LaVO4 in I41/a (at 1.5 GPa) was studied in HSE06+BSE (remark: doubtful), where its electron–hole binding energy of the lowest direct excitonic state equals 1.240 eV, its energy of the first bright exciton equals 3.913 eV and its real part of the complex refractive index at 589 nm with excitonic effects equals 2.254. Within HSE06+BSE, KClF6 in R-3, no. 148 (+0.75% uniaxial strain along [11-20]) is found to have an electron–hole binding energy of the lowest direct excitonic state of 2.800 eV and an energy of the first bright exciton of 2.539 eV. GaAlO3 in Pmn2_1, no. 31 was studied in HSE06+BSE, where its electron–hole binding energy of the lowest direct excitonic state equals 0.880 eV, its energy of the first bright exciton equals 3.532 eV and its real part of the complex refractive index at 589 nm with excitonic effects equals 1.694. beta-cristobalite SiO2 in I-42d (-0.8% biaxial strain in the (001) plane) was studied in HSE06+BSE, where its electron–hole binding energy of the lowest direct excitonic state equals 1.374 eV and its real part of the complex refractive index at 589 nm with excitonic effects equals 1.555. When unstrained SiO2 (quartz, P3121) is measured, the refractive index is 1.542 (single crystal, at 589.3 nm). When unstrained SiO2 (α-quartz, P3121) is measured, the exciton binding energy is 0.6 eV (single crystal, approximate, absorption edge minus first exciton peak). Within HSE06+BSE, rock-salt CaO in Fm-3m (at 4 GPa) is found to have an electron–hole binding energy of the lowest direct excitonic state of 0.473 eV, an energy of the first bright exciton of 5.197 eV and a real part of the complex refractive index at 589 nm with excitonic effects of 2.038. Experimentally, CaO (cubic, Fm-3m) at ambient pressure has a refractive index of 1.837 (293 K). Within HSE06+BSE, reidite-type hafnium silicate (+2.4% biaxial strain in the (110) plane) is found to have an electron–hole binding energy of the lowest direct excitonic state of 0.882 eV, an energy of the first bright exciton of 5.829 eV and a real part of the complex refractive index at 589 nm with excitonic effects of 2.060. Within HSE06+BSE, tin dioxide (SnO2) in P2_1, no. 4 is found to have an electron–hole binding energy of the lowest direct excitonic state of 1.038 eV, an energy of the first bright exciton of 2.776 eV and a real part of the complex refractive index at 589 nm with excitonic effects of 1.992. Measurements on SnO2 (P42/mnm) find an exciton binding of 0.03 eV (from the exciton spectra). Measurements on SnO2 (tetragonal, P42/mnm) find a refractive index of 1.997 (293 K). Within HSE06+BSE, InSbO4 in I-4 is found to have an electron–hole binding energy of the lowest direct excitonic state of 1.439 eV, an energy of the first bright exciton of 3.030 eV and a real part of the complex refractive index at 589 nm with excitonic effects of 1.880. aluminum niobate (AlNbO4) in P2/c, no. 13 was studied in HSE06+BSE, where its electron–hole binding energy of the lowest direct excitonic state equals 0.734 eV, its energy of the first bright exciton equals 4.388 eV and its real part of the complex refractive index at 589 nm with excitonic effects equals 2.278. Within G0W0+BSE, Al2IClBr4 in P1, no. 1 is found to have an electron–hole binding energy of the lowest direct excitonic state of 1.120 eV and a real part of the complex refractive index at 589 nm with excitonic effects of 2.002. MgHgF4 in P4/mmm, no. 123 was studied in HSE06+BSE, where its electron–hole binding energy of the lowest direct excitonic state equals 1.233 eV, its reflectivity at 589 nm equals 6.767 % and its n(589 nm) equals 1.703. Within HSE06+BSE, La2GaCoO6 in R-3 (remark: doubtful) is found to have an electron–hole binding energy of the lowest direct excitonic state of 1.689 eV. Within HSE06+BSE, 3R-copper aluminum oxide (+1% biaxial strain in the (10-10) plane) (remark: doubtful: the reference from which the result counts may be unsound) is found to have an electron–hole binding energy of the lowest direct excitonic state of 0.646 eV. Rb3WO3F3 in R3, no. 146 (+4.5% shear strain between [1-100] and [11-20]) was studied in HSE06+BSE, where its electron–hole binding energy of the lowest direct excitonic state equals 3.292 eV, its energy of the first bright exciton equals 4.311 eV and its real part of the complex refractive index at 589 nm with excitonic effects equals 1.675. CaHgF4 in P4/mmm, no. 123 was studied in HSE06+BSE, where its electron–hole binding energy of the lowest direct excitonic state equals 1.373 eV, its reflectivity at 589 nm equals 7.086 % and its n(589 nm) equals 1.726. Cs2P2SO5 in Imm2, no. 44 (+2% biaxial strain in the (001) plane) was studied in HSE06+BSE, where its electron–hole binding energy of the lowest direct excitonic state equals 2.490 eV and its real part of the complex refractive index at 589 nm with excitonic effects equals 1.676.